First-principles data

C4H3N3 in Pc, at 1.5 GPa / HSE06+D3(BJ) / average volume per atom: 9.7 Å³ per atom [measured: C4H3N3 (Pc) at ambient pressure: volume = 10.74 Å³/atom (158 K, diffraction)]
Cl4 Li2 Mn1 in I-4, No. 82, moments aligned in the same direction / GGA-PBEsol / average volume per atom: 23.1 Å³ per atom
AuAg2Sn4 in C2/m / GGA-PBEsol / average volume per atom: 22.8 Å³ per atom
Cr1 Os1 Ru4 Ta6 in Immm, No. 71, under an applied pressure of 6 GPa / PET-OMAD-S (machine-learned potential) / average volume per atom: 15.0 Å³ per atom
Hf2 Pd3 Si4 in P-3m1, No. 164 / r²SCAN / average volume per atom: 17.9 Å³ per atom
AgBC4N4 in P-43m / B1WC / average volume per atom: 18.6 Å³ per atom
Hf1 P1 Ti1 in P-62m, No. 189, ε_[11-20] = -1%, uniaxial / r²SCAN / average volume per atom: 15.9 Å³ per atom
Sr4SiGe3 in Cm / SevenNet-l3i5 (machine-learned potential) / average volume per atom: 29.1 Å³ per atom
MoTi2S4Se2 in P-3m1 / rev-vdW-DF2 / average volume per atom: 19.1 Å³ per atom
Si6 Ta1 V2 in C222, No. 21 / SG4 / average volume per atom: 13.1 Å³ per atom
Fe2 Ge1 Sb1 Zr2 in I-42d, No. 122, AFM, alternating (001) planes / GGA-PBEsol / average volume per atom: 17.8 Å³ per atom
C8H26Al2N4 in P-1, No. 2, under an applied pressure of 4.5 GPa / r2SCAN+D4 / average volume per atom: 6.7 Å³ per atom
Co1 Mn3 Si2 V2 in R3m, No. 160 / r2SCAN+rVV10 / average volume per atom: 10.9 Å³ per atom
CoPb2 in C2/m / HSE (remark: doubtful: it relaxed to a cell whose proportions differ from the given one's by over 8%) / average volume per atom: 24.3 Å³ per atom
chalcopyrite ZnSnAs2 in I-42d, No. 122, ε_[110] = +0.8%, uniaxial / r²SCAN / average volume per atom: 25.4 Å³ per atom [measured: unstrained ZnSnAs2 (I-42d): volume = 25.04 Å³/atom (diffraction)]
Na3 O4 Ta1 in I-42m, No. 121 / MACE-MPA-0 (machine-learned potential) / average volume per atom: 16.6 Å³ per atom
Ag3 Ir1 Ni1 Pt2 in Cm, No. 8 / GGA-PBEsol / average volume per atom: 14.9 Å³ per atom
Cr2 N1 in I4_1/amd, No. 141 / r2SCAN+rVV10 / average volume per atom: 9.3 Å³ per atom [measured: Cr2 N1 (P-31m): volume = 9.97 Å³/atom (diffraction)]
Mg5 Se3 Te3 Zn1 in P3m1, No. 156, ε_biax = +1.5% in the (11-20) plane / r²SCAN / average volume per atom: 29.5 Å³ per atom
Ba1 Sn1 in P6_3/mmc, No. 194 / vdW-DF-C09 / average volume per atom: 41.6 Å³ per atom [measured: Ba1 Sn1 (Cmcm): volume = 38.53 Å³/atom (diffraction)]
Ba1 H1 N1 Sr1 in Cm, No. 8 / GGA-PBEsol / average volume per atom: 20.4 Å³ per atom
C1 Pb1 V3 in Cmcm, No. 63 / GGA-PBEsol / average volume per atom: 14.0 Å³ per atom
C18H4Cl4As4S4 in P-1, No. 2, ε_[001] = +3%, uniaxial / r2SCAN+D4 / average volume per atom: 16.2 Å³ per atom
Hg1 Pb1 S3 Sn1 in P3m1, No. 156 / PET-OMAD-S (machine-learned potential) / average volume per atom: 23.0 Å³ per atom
monoclinic tetrathiafulvalene (C6H4S4), ε_biax = +1% in the (001) plane / rVV10 / average volume per atom: 13.7 Å³ per atom [measured: unstrained C6H4S4 (P21/c): volume = 14.38 Å³/atom (290 K, diffraction)]
MgTiSi2O7 in C2 / SevenNet-0 (machine-learned potential) / average volume per atom: 11.1 Å³ per atom
Ag9 Al5 Zn1 in R3, No. 146 / GGA-PBEsol / average volume per atom: 17.5 Å³ per atom
Cu2SnSe2Te in Imm2 / GGA-PBEsol / average volume per atom: 24.3 Å³ per atom
Ba2 Ir1 O6 in Fm-3m, No. 225, ε_biax = +1.5% in the (110) plane / r²SCAN / average volume per atom: 15.4 Å³ per atom
Au1 Lu1 Pd4 in F-43m, No. 216 / PET-OMat-S (machine-learned potential) / average volume per atom: 17.4 Å³ per atom
GdAu2Mg in Fm-3m / PET-OMat-S (machine-learned potential) / average volume per atom: 21.4 Å³ per atom
Al6 Ni1 Pt1 Ti4 in Imm2, No. 44, ε_biax = -0.5% in the (001) plane / r2SCAN+rVV10 / average volume per atom: 14.9 Å³ per atom